* Pt3Al [Pm-3m]: RPA@r²SCAN E_form -0.70 eV per atom [experimental value: Pt3Al (P4/mbm): formation enthalpy = -280 kJ/mol (quoted from the de Boer 1988 and Pretorius 1991 compilations)]